Simulation summary

Formula  Symmetry  Functional  Result  observed
hexagonal Ga₃Ge₂Nd₃O₁₀S₃  P-62c, no. 190  r2SCAN  a-axis length 10.071 Å; unit-cell edge length c 7.360 Å  a = 10.016, c = 7.337 Å (hexagonal, single crystal)
α-BaZn2As2  Pnma  optB88-vdW  a-axis length 10.063 Å; unit-cell parameter b 4.276 Å; unit-cell edge length c 10.946 Å  a = 10.01, b = 4.246, c = 10.91 Å (diffraction, on the paper's own axes)
orthorhombic Ba₂BiFeS₅  Pnma, no. 62  r2SCAN  a-axis length 12.204 Å; unit-cell parameter b 8.914 Å; unit-cell edge length c 8.983 Å  a = 12.121, b = 8.913, c = 8.837 Å (293 K, diffraction, on the paper's own axes)
calcite-type iron carbonate  -  r2SCAN+D4  a-axis length 4.669 Å; unit-cell edge length c 15.184 Å  a = 4.69, c = 15.42 Å (siderite, powder, natural mineral in iron ore, XRD Rietveld refinement)
orthorhombic ytterbium(II) chloride  Pbca, no. 61  HSE06+D3  a-axis length 6.619 Å; unit-cell parameter b 12.921 Å; unit-cell edge length c 6.904 Å  a = 6.7, b = 13.18, c = 6.96 Å (diffraction, on the paper's own axes)
rock-salt hafnium carbide  -  HSEsol  a-axis length 4.612 Å  a = 4.644 Å (NaCl type)
OsSe2  Pa-3  vdW-DF3-opt2  a-axis length 5.988 Å  a = 5.946 Å (diffraction)
TiAu2  I4/mmm  optB86b-vdW  a-axis length 3.435 Å; unit-cell edge length c 8.543 Å  a = 3.419, c = 8.514 Å (C11b)
SeCl4  C2/c  optB88-vdW  a-axis length 16.288 Å; unit-cell parameter b 10.004 Å; unit-cell edge length c 14.611 Å; lattice angle β 116.75 degrees  -
monoclinic indium(III) chloride  C2/m, no. 12  r2SCAN  a-axis length 6.492 Å; unit-cell parameter b 11.229 Å; unit-cell edge length c 6.554 Å; lattice angle β 108.37 degrees  a = 6.415, b = 11.09, c = 6.292 Å (229.99 K, X-ray diffraction, on the paper's own axes)
orthorhombic thallium lead iodide  Cmcm, no. 63  r2SCAN+rVV10  a-axis length 4.617 Å; unit-cell parameter b 14.915 Å; unit-cell edge length c 11.796 Å  a = 4.625, b = 14.885, c = 11.857 Å (diffraction, on the paper's own axes)
HoIr  Pm-3m  vdW-DF-cx  a-axis length 3.367 Å  a = 3.383 Å (diffraction)
zero-dimensional perovskite Cs4PbBr6  R-3c  r2SCAN-L  a-axis length 13.764 Å; unit-cell edge length c 17.340 Å  a = 13.722, c = 17.299 Å (293 K, diffraction)
cubic GaMnNi₂  Fm-3m, no. 225  r2SCAN0  a-axis length 5.835 Å  a = 5.825 Å (L2_1, 298 K)
Rb2Zn3(SeO3)4  P21/c  revPBE+D3  a-axis length 14.228 Å; unit-cell parameter b 7.184 Å; unit-cell edge length c 14.584 Å; lattice angle β 93.72 degrees  -
monoclinic Mo₄O₁₅Y₂  P2₁/c, no. 14  revTPSS  a-axis length 6.849 Å; unit-cell parameter b 9.657 Å; unit-cell edge length c 10.694 Å; lattice angle β 104.94 degrees  a = 6.811, b = 9.583, c = 10.512 Å (monoclinic, single crystal, 293 K, single-crystal X-ray diffraction, on the paper's own axes)